formula & symmetry & case & method & remark & result & observed \\
\hline
Zr5Al2C3 & C2/m, No. 12 & W_Zr center (site 3 of 3), on 1 of 15 sublattice sites & PET-MAD-S 1.6 (machine-learned potential) & - & ΔE_sub 1.07 eV & - \\
cuprite (copper(I) oxide) & - & (111) facet, 7.3 Å thick layer & HSE03 & doubtful: the step to a band edge, which was taken from another method's bands, may not hold here & ionization potential 5.57 eV & ionisation energy = 5.54 eV (cuprite, simple cubic, (111) face, 300 K, photoemission with 6 eV laser light) \\